Computed values

## europium selenide (EuSe) [Fm$\bar{3}$m]
PW91 results
largest local magnetic moment (spin contribution): 6.762 Bohr magnetons
experiment: ordered moment 6.96 μB (NaCl type, for Eu, extrapolated to 0 K)

## zinc-blende SiGe [F-43m], (110) surface, 13.7 Å film, hydrogen-capped
PBEsol results
conduction band minimum below the vacuum level: 3.59 eV

## GeSiCSn [R3m], (11-20) surface, 9.4 Å film
r2SCAN results
mean density of states in a window of roughly ±0.2 eV centred on E$_F$: 0.181 states/eV per atom

## rubidium hexafluoroantimonate (RbSbF$_6$) [R$\bar{3}$]
SevenNet-l3i5+D3(BJ) (machine-learned potential) results
atomic volume: 16.5 Å3/atom

## 4H-silicon carbide [P6$_3$mc]
PBE results
lattice parameter a: 3.099 angstrom
lattice constant c: 10.14 angstrom
D$_{calc}$: 3.157 g/cm3
avg. NN distance r$_{NN}$: 1.897 angstrom
shortest distance between non-H atoms: 1.896 angstrom
experiment: a = 3.081, c = 10.085 Å (4H), density 3.2 g/cm³ (4-layer polytype, ceramic, sintered, mixed 4H/6H, powder with 1.69 wt% O)

## beta-AlGaO$_3$
LDA results
calculated band gap: 2.82 eV
experiment: AlGaO3 (alloy, R-3c): band gap 6.45 eV (film, XPS energy-loss onset)

## CaMnSi [P4/nmm], neutral silicon on the manganese site, 24-atom simulation cell, with respect to the elemental phases
PBE results
energy of formation: 0.36 eV

## ZrSnS$_4$ [P2/m], 2D form, 2L
HSE06 results
ionisation energy: 7.18 eV